{"compound": "Tl2GeI4", "space_group": "I4/mmm", "method": "PET-OMAD-S (machine-learned potential)", "remark": "without LO-TO splitting", "highest phonon wavenumber at q = 0 (without LO–TO splitting) [cm^-1]": 99}
{"compound": "GaFeU", "space_group": "P-62m, No. 189", "system": "uniaxially strained by +2.4% along [0001]", "method": "DFT (r2SCAN)", "remark": "doubtful", "electronic DOS in a window of about ±0.2 eV centered on the Fermi energy [states/eV per atom]": 1.222, "spin polarization ratio near the Fermi energy [%]": 47.65, "maximum local spin moment [μB]": 2.091}
{"compound": "Sn3Hf2S4Se6", "space_group": "P3m1, No. 156", "system": "-0.75% equibiaxial strain in (0001)", "method": "r2SCAN+D3(BJ)", "ε⊥ (normal to the (0001) plane) [%]": 0.472}
{"compound": "MnLaSiN", "space_group": "P4/nmm, No. 129", "system": "spins antiparallel between neighbouring (001) planes", "method": "DFT-PBEsol", "volume per atom [Å³/atom]": 15}
{"compound": "PdAs2O6", "space_group": "P-31m, No. 162", "system": "+0.5% equibiaxial strain in (10-10)", "method": "DFT (r2SCAN)", "electronic DOS in a window of about ±0.2 eV centered on the Fermi energy [states/eV per atom]": 0.444, "strain energy [meV atom⁻¹]": 0.286, "average in-plane stress (tensile positive) [GPa]": 1.223}
{"compound": "Rb2PuO2Cl4", "space_group": "C2/m", "system": "+1.6% biaxial strain in the (001) plane", "method": "r2SCANh", "maximum local spin moment [μB]": 2.262}
{"compound": "InRuMg", "space_group": "Amm2, No. 38", "system": "-2.4% equibiaxial strain in (001)", "method": "hybrid DFT (HSE06)", "volume per atom [Å³/atom]": 16}
{"compound": "ZnBeSeTe", "space_group": "I-4m2, No. 119", "method": "PET-OMAD-S (machine-learned potential)", "transverse sound velocity vt of the polycrystalline aggregate [km/s]": 2.487, "Debye temperature from elastic wave velocities [K]": 293.2}
{"compound": "cubic perovskite SrFeO3", "space_group": "Pm-3m", "method": "r2SCAN+SOC", "total magnetic moment per atom [μB/atom]": 0.8, "measured": "saturation moment per atom 0.7 μB (in a saturating field, 4 K, pulsed-field magnetization along [111])"}
{"compound": "Mn3N", "space_group": "P6_322, No. 182", "method": "DFT (LDA)", "calculated bandgap energy [eV]": 0.0}
{"compound": "AlAuSiO4", "space_group": "I-4, No. 82", "method": "DFT (LDA)", "reciprocal of the direction-averaged inverse hole effective mass [mₑ]": 3.453, "C11 [GPa]": 15.40, "C12 [GPa]": 181.5, "C13 [GPa]": 91.61, "C33 [GPa]": 139.6}
{"compound": "Ge4Sn4S2Te5Se", "space_group": "P2/m, No. 10", "system": "under biaxial strain of +3% in the (001) plane, other dimensions fixed", "method": "PET-OMAD-S (machine-learned potential)", "strain energy [meV atom⁻¹]": 14.68, "average in-plane stress (tensile positive) [GPa]": 2.873}
{"compound": "TiRhCoSn", "space_group": "R3m", "method": "DFT-PBEsol", "unit cell dimension a [Å]": 4.354, "c [Å]": 10.68, "density [g cm⁻³]": 9.332, "mean nearest-neighbour distance [Å]": 2.655}
{"compound": "SnPbS2", "space_group": "Amm2, No. 38", "system": "+2% equibiaxial strain in (001)", "method": "optB88-vdW", "remark": "doubtful: the k-points may have missed a band edge, or a crossing of bands", "conduction-band effective mass [mₑ]": 0.22}
{"compound": "C8H10N2", "space_group": "P2_1/c, No. 14", "system": "pressure: 8 GPa", "method": "HSE06+D3(BJ)", "remark": "doubtful", "conduction-band effective mass [mₑ]": 1.17}
{"compound": "K2TlAs", "space_group": "Amm2", "method": "SevenNet-0 (machine-learned potential)", "lowest zone-center optical phonon frequency (negative if imaginary) [cm^-1]": 36.62}
{"compound": "Co3Fe4Mn", "space_group": "Pmm2, No. 25", "method": "hybrid DFT (HSE06)", "remark": "doubtful: it relaxed to a cell whose proportions differ from the given one's by over 8%", "ΔEf [eV/atom]": -0.2}
{"compound": "Al3Y2Si2", "space_group": "C2/m, No. 12", "method": "HISS", "electronic DOS in a window of about ±0.2 eV centered on the Fermi energy [states/eV per atom]": 0.245}
{"compound": "GaZnCd4N2", "space_group": "P-6m2, No. 187", "method": "DFT-PBEsol", "ΔEf [eV/atom]": 0.5}
{"compound": "urea (CH4N2O)", "system": "pressure: 4 GPa", "method": "GW (G₀W₀@HSE06)", "calculated bandgap energy [eV]": 8.5, "measured": "CH4N2O (P-421m) at ambient pressure: optical gap 6.18 eV (optical data)"}
{"compound": "CuAg4Cl5", "space_group": "R3m, No. 160", "method": "TM", "calculated bandgap energy [eV]": 0.3}
{"compound": "MnLiCs2I6", "space_group": "P-3m1, No. 164", "method": "BEEF-vdW", "ΔEf [eV/atom]": -1.3}
{"compound": "AuCs5O2Te", "space_group": "P4/mmm, No. 123", "system": "uniaxially strained by +1.5% along [001]", "method": "DFT-PBEsol", "remark": "doubtful", "conduction-band effective mass [mₑ]": 0.56}
{"compound": "Au5Cr", "space_group": "Cmmm, No. 65", "system": "uniaxially strained by -3.6% along [010]", "method": "DFT-PBEsol", "total magnetic moment per atom [μB/atom]": 0.7}